r²SCAN predicts that ordered Cd0.25Mg0.75O [Cmmm, no. 65] has a computed band gap of 3.0 eV. HSE06+D3(BJ) predicts that SnWS4 [R3m] has a computed smallest direct gap of 1.639 eV and a hole mass (harmonic mean over directions) of 0.683 m_e. rVV10 gives GaSbSSe2 [P3m1, no. 156] a density of states within about 0.2 eV of the Fermi level of 0.051 states/eV per atom. MACE-MPA-0 (machine-learned potential) gives As3AlN3P [P3m1, no. 156] (remark: without LO-TO splitting) a highest zone-center phonon of 526 cm⁻¹. GAM gives CrSi2 [Fddd, no. 70] (+3% biaxial strain in the (001) plane, other dimensions held) (remark: without LO-TO splitting) a highest zone-center phonon of 546 cm⁻¹. Measurements on CrSi2 (P6222) find a highest zone-centre phonon of 456 cm⁻¹ (the highest Raman-active mode, at 295 K, by Raman spectroscopy, on a single crystal). GAM gives Hg3Zn4Se7 [R3, no. 146] a volume of 28 Å³ per atom. HSE06 predicts that CuSn2 [Fm-3m, no. 225] has a computed band gap of 0.0 eV. PBEsol predicts that ordered GaP0.75As0.25 [P3m1, no. 156] (+1% biaxial strain in the (11-20) plane, other dimensions held) (remark: doubtful) has a mean electronic relative permittivity of 11.13 and a long-wavelength refractive index (mean over directions) of 3.336. r²SCAN predicts that MgHg2Zn2Te5 [R3m, no. 160] (remark: doubtful) has a mean lattice thermal conductivity at 300 K of 1.674 W/(m K), a lattice thermal conductivity along the c axis at 300 K of 0.896 W/(m K) and a mean lattice thermal conductivity at 300 K with a single isotope of each element of 1.693 W/(m K). HSE06 gives InAl3AsSb3 [R3m] (on the lattice of InAl3PSb3) a computed smallest direct gap of 1.433 eV. LDA gives KAuCl2 [R-3m] a formation energy of -1.1 eV per atom. PBEsol predicts that Hf3ZrMo2N6 [P-6m2, no. 187] has a lowest optical phonon at the zone centre (negative if imaginary) of 40.93 cm⁻¹.